SevenNet-l3i5 (machine-learned potential) gives a neutral H interstitial in Hf3NbO8 [Pmm2] (24-atom cell, from the pure elements) a defect formation enthalpy ΔH_f of 1.19 eV. DFT-PBEsol gives HfSiC2 [Cm, No. 8] (remark: doubtful: it includes the strain energy of another functional's geometry) a formation enthalpy of -0.02 eV/atom. DFT-PBE gives Mg2CuAuSn2 [P-4m2, No. 115] a density of 6.981 g/cm^3, a mean nearest-neighbour distance of 2.720 angstrom, a mean separation ⟨d⟩ between copper and its 8 closest neighbors of 2.725 angstrom and a mean separation ⟨d⟩ between gold and its 8 closest neighbors of 2.805 angstrom. HSE06@PBE predicts that a 2D sheet of ordered In0.5Ga0.5Se [P63mc, No. 186] (3 monolayers) has a calculated lowest direct band-gap energy E_dir of 1.438 eV. DFT-r2SCAN predicts that the (010) surface of tantalum(V) oxide [Pmmn, No. 59] (t_film = 19.5 Å) has a calculated lowest direct band-gap energy E_dir of 2.395 eV. As measured, bulk Ta2O5 (Amm2) has a band gap of 4.0 eV (powder, diffuse reflectance). DFT (LDA) gives Sb substituting for Te in a sheet of MoTe2 (12.5% Sb) (remark: doubtful: the moment doesn't fit the electron count, so bands are partly filled on this k-mesh) a calculated largest energy gap near the Fermi level of 0.818 eV and a calculated energy of the lowest unoccupied state relative to the highest occupied state of 0.000 eV. DFT-PBEsol gives the (0001) surface of trigonal Te [P3121] (8.0 Å film) (remark: doubtful) a mean nearest-neighbour distance of 2.973 angstrom and a minimum interatomic distance of 2.973 angstrom. DFT-r2SCAN predicts that neutral V_{Nb} (site 1 of 2) in TiNb2TaC4 [P2/m, No. 10] (cell size N_atoms = 32) has an average outward movement of the atoms coordinating the defect site of 0.043 angstrom and a maximum change in position of a host atom of 0.091 angstrom.